Compound; Space group; System; Method; Remark; Result; experimental value
strontium gallium sulfide; Fddd, orthorhombic; -; HSE06+D3; of the electrons alone, at long wavelengths; "refractive index 2.20; birefringence Δn 0.205"; -
ZnSO4·7H2O; P212121; -; optB88-vdW; -; formation energy -1.15 eV per atom; formation enthalpy = -3077.8 kJ/mol for ZnSO4(H2O)7, or -1.1815 eV/atom (298 K)
KBiSe2; R-3m; -; PBE0; -; formation energy -0.85 eV per atom; -
rhombohedral cesium tribromogermanate; -; -; revPBE+D3; -; formation energy -1.16 eV per atom; -
alpha-BIBO; -; -; DFT-r2SCAN; of the electrons alone, at long wavelengths; "refractive index 1.82; birefringence Δn 0.166"; refractive index = 1.7585 (single crystal, least principal value)
Gd(NO₃)(OH)₂; P2₁, monoclinic; -; DFT-r2SCAN; -; volume 10.1 Å³ per atom; volume = 10.11 Å³/atom (296 K, diffraction)
inverse spinel NiFe2O4; Imma; -; r2SCAN+rVV10; -; net magnetic moment μ 0.29 μB/atom; NiFe2O4 (spinel, Fd-3m): saturation moment per atom = 0.314 μB
CdCl2-type nickelous iodide; -; on the r2SCAN+U+rVV10 structure; DFT-HSE06; on the structure from r²SCAN+U+rVV10; optical dielectric constant 5.51; -